Computed values

Compound & Symmetry & Case & expt. & Theory & Remark & Result \\
\hline
Ti$_3$WAl$_4$ & No. 12 & - & - & HSE06 hybrid DFT & - & ΔE$_f$ -0.36 eV/atom \\
W2TiMoSe8 & Pmm2 & +1.5% shear strain between [010] and [100] & - & HSEsol+SOC & - & DOS within ~0.4 eV of E$_F$ 0.199 states/eV per atom \\
monoclinic InNbO$_4$ & - & - & - & mBJ & - & calculated energy gap 4.25 eV \\
Ba$_2$Cu$_3$S$_5$ & No. 65 & - & - & OFR2 & - & V/N 23.2 A^3/atom \\
HfNb3Si2C6 & P3m1 & - & - & optB88-vdW & - & ΔE$_f$ -0.03 eV/atom \\
CdZn$_5$S$_4$Se$_2$ & No. 156 & [11$\bar{2}$0]–[1$\bar{1}$00] shear strain: +3.38% & - & PET-MAD-S 1.6 (machine-learned potential) & without LO-TO splitting & highest-frequency Γ mode without LO–TO splitting 334 cm^-1 \\
B2 RhAl & Pm-3m & - & formation enthalpy -212.7 kJ/mol (powder, direct synthesis calorimetry) & RPA@PBEsol & doubtful: it includes the strain energy of another functional's geometry & ΔE$_f$ -1.11 eV/atom \\
Ge$_9$C & No. 160 & uniaxially strained by -0.8% along [0001] & - & DFT (PBEsol) & - & V/N 20.6 A^3/atom \\
Sr$_3$PdAs$_4$ & No. 71 & under biaxial strain of -1.2% in the (001) plane & - & SOGGA & - & calculated energy gap 0.00 eV \\
L12 PtAu$_3$ & - & - & - & DFT (PBEsol) & - & V/N 16.5 A^3/atom \\
ordered ZnSe$_{0.5}$Te$_{0.5}$ & No. 160 & under biaxial strain of +2% in the (0001) plane & unstrained ZnSe0.5Te0.5 (alloy, F-43m): band gap 2.12 eV & PBEsol+D3 & - & calculated energy gap 0.49 eV \\
Ga4AlP2As3 & R3m & +1.5% biaxial strain in the (0001) plane & - & r2SCAN meta-GGA & - & E(ε) − E(0) 5.484 meV/atom; average in-plane normal stress (+ tensile, − compressive) 2.622 GPa \\
Cs$_2$SnBrI$_3$ & No. 71 & - & - & r2SCAN+D3(BJ)-ATM & - & electron effective mass m* 0.14 mₑ \\
Pb$_3$MoO$_6$ & No. 148 & - & - & r2SCAN+rVV10 & - & V/N 16.1 A^3/atom \\
Ca$_2$Co$_2$AgAuGe$_4$ & No. 21 & - & - & r2SCAN meta-GGA & not the ground state; doubtful & Voigt–Reuss–Hill shear modulus 44.01 GPa; modulus of elasticity (Hill average) 111.7 GPa; highest Gamma-point phonon wavenumber of the calculated cell 238.3 cm^-1; mixing enthalpy with respect to I$\bar{4}$m2 CaCoAuGe$_2$ and I$\bar{4}$m2 CaCoAgGe$_2$ -0.420 meV/atom; isotropic Poisson ratio (VRH) 0.269; longitudinal wave speed c$_L$ in a polycrystal 4.421 km s⁻¹ \\
Nb$_3$Al$_5$ & No. 65 & - & - & DFT-LDA & - & V/N 15.7 A^3/atom \\